Calculated properties

monoclinic Y6Ge3Se2S (space group C2/m), (001)-plane biaxial strain: +1.5%, cell clamped out of plane by SevenNet-l3i5 (machine-learned potential) (remark: without LO-TO splitting) => highest phonon wavenumber at q = 0 (without LO–TO splitting) 185 1/cm
cubic AgZnPtSb (space group F-43m) by r2SCAN meta-GGA (remark: without LO-TO splitting) => highest phonon wavenumber at q = 0 (without LO–TO splitting) 111 1/cm
monoclinic ZnSr2Si3 (space group Cm) by PET-OMat-S (machine-learned potential) (remark: without LO-TO splitting) => highest phonon wavenumber at q = 0 (without LO–TO splitting) 319 1/cm
monoclinic VBiO4 (space group C2/m) by HSE06 hybrid DFT (remark: without LO-TO splitting) => highest phonon wavenumber at q = 0 (without LO–TO splitting) 935 1/cm [lab value: VBiO4 (monoclinic fergusonite-type (scheelite-derived), C2/c): highest zone-centre phonon 830 cm⁻¹ (single crystal, 300 K, Raman spectroscopy)]
tetragonal Cs2SeI4 (space group I4/mmm), (001) plane strained biaxially by -1.2% by r2SCAN+D3(BJ) (remark: without LO-TO splitting) => highest phonon wavenumber at q = 0 (without LO–TO splitting) 140 1/cm
CaIn2PbCl6 (space group R3) by DFT (PBEsol) (remark: without LO-TO splitting) => highest phonon wavenumber at q = 0 (without LO–TO splitting) 242 1/cm
rhombohedral Ge3TeSe8 (space group R-3m) by r2SCAN+rVV10 (remark: without LO-TO splitting) => highest phonon wavenumber at q = 0 (without LO–TO splitting) 280 1/cm
monoclinic TaVGe4 (space group C2/m) by HSE06 hybrid DFT (remark: without LO-TO splitting) => highest phonon wavenumber at q = 0 (without LO–TO splitting) 263 1/cm
orthorhombic SnIr3Ti3Li3Si2 (space group Imm2), (100) plane strained biaxially by +1.5% by PET-OMAD-S (machine-learned potential) (remark: without LO-TO splitting) => highest phonon wavenumber at q = 0 (without LO–TO splitting) 476 1/cm
MnCoPtNi (space group Pmmm) by MACE-MPA-0 (machine-learned potential) (remark: without LO-TO splitting) => highest phonon wavenumber at q = 0 (without LO–TO splitting) 245 1/cm
tetragonal ScLi2BS4 (space group I-4), at the lattice parameters of Li2AlBS4 by MACE-MPA-0+D3(BJ) (machine-learned potential) (remark: without LO-TO splitting) => highest phonon wavenumber at q = 0 (without LO–TO splitting) 645 1/cm
LaRhAs (space group I41md) by r2SCAN meta-GGA (remark: without LO-TO splitting) => highest phonon wavenumber at q = 0 (without LO–TO splitting) 243 1/cm
tetragonal YMgCa2 (space group P4mm) by DFT (PBEsol) (remark: without LO-TO splitting) => highest phonon wavenumber at q = 0 (without LO–TO splitting) 210 1/cm
rhombohedral Sn3Cd5Se8 (space group R-3m), (0001) plane strained biaxially by -1.5% by r2SCAN meta-GGA (remark: without LO-TO splitting) => highest phonon wavenumber at q = 0 (without LO–TO splitting) 158 1/cm
orthorhombic SnCuSb (space group Pmn21) by DFT (PBEsol) (remark: without LO-TO splitting) => highest phonon wavenumber at q = 0 (without LO–TO splitting) 214 1/cm
trigonal ZnPtTi (space group P-3m1) by DFT (PBEsol) (remark: without LO-TO splitting) => highest phonon wavenumber at q = 0 (without LO–TO splitting) 278 1/cm
rhombohedral Al5PBi2Sb2 (space group R3m) by r2SCAN meta-GGA (remark: without LO-TO splitting) => highest phonon wavenumber at q = 0 (without LO–TO splitting) 419 1/cm
orthorhombic ZnRu2Y2 (space group Immm), +2.4% [010]/[100] shear strain by r2SCAN meta-GGA (remark: without LO-TO splitting) => highest phonon wavenumber at q = 0 (without LO–TO splitting) 210 1/cm
trigonal ordered Hg0.25Mg0.75Se0.75Te0.25 (space group P3m1), (11-20) plane strained biaxially by +1.2% by DFT (PBEsol) (remark: without LO-TO splitting) => highest phonon wavenumber at q = 0 (without LO–TO splitting) 283 1/cm
Ni3Si (space group Pm-3m), +2% uniaxial strain along [110] by r2SCAN meta-GGA (remark: without LO-TO splitting) => highest phonon wavenumber at q = 0 (without LO–TO splitting) 335 1/cm
trigonal Mo2HfC2N (space group P3m1) by DFT (PBEsol) (remark: without LO-TO splitting) => highest phonon wavenumber at q = 0 (without LO–TO splitting) 649 1/cm
trigonal HfLiCsF6 (space group P312) by SevenNet-0 (machine-learned potential) (remark: without LO-TO splitting) => highest phonon wavenumber at q = 0 (without LO–TO splitting) 564 1/cm
cubic InCu4Lu (space group F-43m) by r2SCAN meta-GGA (remark: without LO-TO splitting) => highest phonon wavenumber at q = 0 (without LO–TO splitting) 280 1/cm
orthorhombic PtSi2 (space group Pnnm) by r2SCAN meta-GGA (remark: without LO-TO splitting) => highest phonon wavenumber at q = 0 (without LO–TO splitting) 458 1/cm
AlB4N5 (space group Imm2), at 12 GPa by r2SCAN meta-GGA (remark: without LO-TO splitting) => highest phonon wavenumber at q = 0 (without LO–TO splitting) 1197 1/cm
bulk Janus 3R-MoSSe by GFN1-xTB (tight binding) (remark: doubtful: it relaxed to a cell whose proportions differ from the given one's by over 8%; without LO-TO splitting) => highest phonon wavenumber at q = 0 (without LO–TO splitting) 361 1/cm [lab value: MoSSe (Janus 2H-type monolayer, P3m1): highest zone-centre phonon 441 cm⁻¹ (monolayer, 298 K, Raman)]
tetragonal InHCl (space group I4/mmm) by HSE06 hybrid DFT (remark: without LO-TO splitting) => highest phonon wavenumber at q = 0 (without LO–TO splitting) 4384 1/cm
orthorhombic SnIrCoMn (space group Pmmm) by r2SCAN meta-GGA (remark: doubtful: it relaxed to a cell whose proportions differ from the given one's by over 8%; without LO-TO splitting) => highest phonon wavenumber at q = 0 (without LO–TO splitting) 245 1/cm
tetragonal CuNaAsO4 (space group I-4) by MACE-MPA-0 (machine-learned potential) (remark: without LO-TO splitting) => highest phonon wavenumber at q = 0 (without LO–TO splitting) 736 1/cm
YGe3 (space group Cmcm), -2% uniaxial strain along [010] by DFT (PBEsol) (remark: without LO-TO splitting) => highest phonon wavenumber at q = 0 (without LO–TO splitting) 261 1/cm
VPtAl (space group F-43m) by DFT (PBEsol) (remark: without LO-TO splitting) => highest phonon wavenumber at q = 0 (without LO–TO splitting) 309 1/cm
triclinic ordered Mg0.5Cd0.5SnPAs (space group P1), +3% strain along the [100] axis, no transverse cell relaxation by HSEsol (remark: without LO-TO splitting) => highest phonon wavenumber at q = 0 (without LO–TO splitting) 345 1/cm